First-principles data

[r2SCAN+SOC] monoclinic ordered Zr₀.₂₅Ti₀.₇₅Si₀.₈₇₅Ge₀.₁₂₅ (Cm), neutral antisite Zr on the Ti sublattice (site 3 of 5), calculated in a cell of 32 atoms: mean density of states in a window of roughly ±0.4 eV centred on E_F = 0.355 states/eV per atom
[r2SCAN+SOC] tetragonal ordered Mo₀.₅W₀.₅Rh₃Al₂ (I4/mmm): mean density of states in a window of roughly ±0.4 eV centred on E_F = 0.379 states/eV per atom
[hybrid DFT (HSE06)] Pt5Ag3 (Cmmm), Li substituting for Ag (next to 2 Ag and 10 Pt), 16.7% Li: mean density of states in a window of roughly ±0.4 eV centred on E_F = 0.569 states/eV per atom
[optB88-vdW] RuPtAl2 (P4/mmm), neutral Al-on-Ru antisite, 32-atom cell: mean density of states in a window of roughly ±0.4 eV centred on E_F = 0.256 states/eV per atom
[DFT (LDA)] tetragonal Co₂Al₃ (I4/mmm), Cu dopant on a Co site, 1-in-10 replacement: mean density of states in a window of roughly ±0.4 eV centred on E_F = 0.496 states/eV per atom, spin polarization around the Fermi energy = -5.15 %, total spin magnetic moment of the cell = 3.515 Bohr magnetons, maximum spin magnetic moment on a single atom = 0.565 Bohr magnetons
[TM] monoclinic Pt₅Ag₇ (Pm), neutral antisite Pt on the Ag sublattice (site 3 of 7), calculated in a cell of 36 atoms: mean density of states in a window of roughly ±0.4 eV centred on E_F = 0.539 states/eV per atom
[MVS] tetragonal Ca₂Ni₄AlSi₃ (P4̄m2): mean density of states in a window of roughly ±0.4 eV centred on E_F = 0.622 states/eV per atom
[DFT (r2SCAN)] tetragonal MnAu₁₂Ag₃ (P4/mmm), In dopant on an Ag site (site 1 of 2), 1-in-6 replacement: mean density of states in a window of roughly ±0.4 eV centred on E_F = 0.289 states/eV per atom, spin polarization around the Fermi energy = -5.62 %, total spin magnetic moment of the cell = 9.264 Bohr magnetons, maximum spin magnetic moment on a single atom = 4.467 Bohr magnetons
[r2SCAN+SOC] Sr2RhNi3Sb4 (C222): mean density of states in a window of roughly ±0.4 eV centred on E_F = 0.595 states/eV per atom
[DFT-PBEsol] tetragonal AgZn₂Ga (P4/mmm), Co dopant on a Zn site, 1-in-16 replacement (remark: doubtful: the k-mesh, or the interpolation on it, may be too coarse): mean density of states in a window of roughly ±0.4 eV centred on E_F = 0.266 states/eV per atom
[DFT (r2SCAN)] tetragonal Ru₂Co₂PtAl₅ (P4mm), neutral Al-site vacancy (site 1 of 5), calculated in a cell of 40 atoms: mean density of states in a window of roughly ±0.4 eV centred on E_F = 0.472 states/eV per atom, spin polarization around the Fermi energy = 0.27 %, maximum spin magnetic moment on a single atom = 0.529 Bohr magnetons
[hybrid DFT (HSE06)] rhombohedral Sc₄Hf₃TaN₈ (R3̄m): mean density of states in a window of roughly ±0.4 eV centred on E_F = 0.203 states/eV per atom
[MS2] Fe6SiGe (P4/mmm) (remark: doubtful: the cells may be in different spin or electronic states, so their differences needn't come from the stated change): mean density of states in a window of roughly ±0.4 eV centred on E_F = 0.784 states/eV per atom, spin polarization around the Fermi energy = 55.77 %, ΔH_mix relative to Fe₃Ge (Fm3̄m) and Fe₃Si (Fm3̄m) = 3.009 meV atom⁻¹
[SOGGA] Zr3Ga5 (Cmcm): mean density of states in a window of roughly ±0.4 eV centred on E_F = 0.381 states/eV per atom
[HISS] tetragonal YSc₂Al (P4/mmm): mean density of states in a window of roughly ±0.4 eV centred on E_F = 0.994 states/eV per atom
[HISS] NbNi5 (F-43m), V substituting for Nb, 1 in 4: mean density of states in a window of roughly ±0.4 eV centred on E_F = 0.442 states/eV per atom
[r2SCAN+SOC] monoclinic TiPt₃CuAg (Pm): mean density of states in a window of roughly ±0.4 eV centred on E_F = 0.415 states/eV per atom, ΔH_mix relative to TiPt₃Ag₂ (Cmmm) and TiPt₃Cu₂ (Cmmm) = 20.65 meV atom⁻¹
[N12] hexagonal CuIn (P6₃/mmc), Ge dopant on an In site, 1-in-12 replacement (remark: doubtful: the cells may differ in a second way, such as a distortion that only some of them made, so their differences needn't come from the stated change): mean density of states in a window of roughly ±0.4 eV centred on E_F = 0.327 states/eV per atom
[vdW-DF-cx] CsCl-type RhIn: mean density of states in a window of roughly ±0.4 eV centred on E_F = 0.517 states/eV per atom
[DFT-PBEsol] tetragonal TiMn₂Pt (P4/mmm), Mo dopant on a Ti site, 1-in-8 replacement: mean density of states in a window of roughly ±0.4 eV centred on E_F = 1.152 states/eV per atom, total spin magnetic moment of the cell = 0.036 Bohr magnetons, maximum spin magnetic moment on a single atom = 2.325 Bohr magnetons
[DFT-PBEsol] monoclinic Cd₄SnSe₅ (C2/m), Zn dopant on a Cd site (site 1 of 2), 1-in-12 replacement: mean density of states in a window of roughly ±0.4 eV centred on E_F = 0.129 states/eV per atom
[vdW-DF-cx] orthorhombic Ta₃B₄ (Immm), Re dopant on a Ta site (7-fold site), 1-in-15 replacement: mean density of states in a window of roughly ±0.4 eV centred on E_F = 0.299 states/eV per atom
[r2SCAN+SOC] trigonal Mg₃Y₃IrCuZn (P3), neutral Mg-site vacancy, calculated in a cell of 27 atoms: mean density of states in a window of roughly ±0.4 eV centred on E_F = 0.727 states/eV per atom
[DFT (r2SCAN)] Ba2NiOsO6 (Fm-3m): mean density of states in a window of roughly ±0.4 eV centred on E_F = 0.343 states/eV per atom, spin polarization around the Fermi energy = 99.36 %, maximum spin magnetic moment on a single atom = 1.742 Bohr magnetons [experiment: ordered moment = 2.13 μB (for Ni, 5 K, neutron powder diffraction in 45 kOe)]